Simulation summary

With r²SCAN+U, we obtain for Pb$_{2}$FeReO$_{6}$ in P4/mmm a cell volume per atom of 12.5 Å^3/atom.
Calculations on LiAgSe in P-43m with r²SCAN yield a cell volume per atom of 19.7 Å^3/atom.
With r²SCAN+U, we obtain for K$_{2}$UTcO$_{6}$ in Fm-3m a cell volume per atom of 13.8 Å^3/atom.
With r²SCAN, we obtain for YPtSi in P6$_{3}$/mmc a cell volume per atom of 20.0 Å^3/atom.
With r²SCAN, we obtain for RbMn2P2H in I4mm a cell volume per atom of 19.3 Å^3/atom.
With r²SCAN, we obtain for Pb$_{2}$MoO$_{5}$ in P4mm a cell volume per atom of 18.4 Å^3/atom. In the lab, Pb2MoO5 (C2/m) shows a volume of 17.19 Å³/atom (293 K, diffraction).
With r²SCAN+rVV10, we obtain for Cs$_{2}$Pb$_{2}$S$_{3}$ in I2$_{1}$3 a cell volume per atom of 40.8 Å^3/atom.
Calculations on Li$_{2}$Ti$_{2}$O$_{5}$ in P2/m with r²SCAN yield a cell volume per atom of 9.8 Å^3/atom.
Calculations on scheelite-type LiLuF$_{4}$ with GGA-PBE yield a cell volume per atom of 11.9 Å^3/atom.
With r²SCAN, we obtain for MoB$_{2}$ in P-6m2 a cell volume per atom of 9.1 Å^3/atom. Measurements on MoB2 (P6/mmm) find a volume of 8.27 Å³/atom (diffraction).
Calculations on CrAs$_{2}$O$_{7}$ in C2/c with r²SCAN+U yield a cell volume per atom of 9.3 Å^3/atom.
Calculations on Hg₂AuTe₂I in C2 with r²SCAN+rVV10 yield a cell volume per atom of 39.8 Å^3/atom.
Calculations on Sr$_{2}$Ca$_{3}$Pb$_{3}$ in P6$_{3}$/mcm with r²SCAN+rVV10 yield a cell volume per atom of 35.5 Å^3/atom.
With r²SCAN+rVV10, we obtain for HAsO$_{3}$ in Cc a cell volume per atom of 9.3 Å^3/atom.
Calculations on LiMn$_{3}$O$_{6}$ in Pmn2$_{1}$ with r²SCAN+U yield a cell volume per atom of 9.9 Å^3/atom.
Calculations on Sr₂TiReO₆ in P4/m with r²SCAN+U yield a cell volume per atom of 12.2 Å^3/atom.
With HSEsol, we obtain for K$_{2}$SrBr$_{4}$ in I-42d a cell volume per atom of 31.1 Å^3/atom.
Calculations on Rb3Mg2HgBi3 in Cmme with r²SCAN+rVV10 yield a cell volume per atom of 35.3 Å^3/atom.
Calculations on Ba$_{2}$GeH$_{4}$ in Fmm2 with HSE yield a cell volume per atom of 19.2 Å^3/atom.
Calculations on GeNF in Pca2$_{1}$ with r²SCAN+rVV10 yield a cell volume per atom of 12.5 Å^3/atom.
With r²SCAN, we obtain for Cs$_{2}$MoSe$_{4}$ in I4$_{1}$/a a cell volume per atom of 56.8 Å^3/atom.
Calculations on LiVWCl$_{6}$ in R3 with r²SCAN+U yield a cell volume per atom of 21.5 Å^3/atom.
Calculations on SiPS in Cmm2 with r²SCAN+rVV10 yield a cell volume per atom of 21.6 Å^3/atom.
With r²SCAN, we obtain for LiAsO$_{2}$ in C2/c a cell volume per atom of 13.2 Å^3/atom.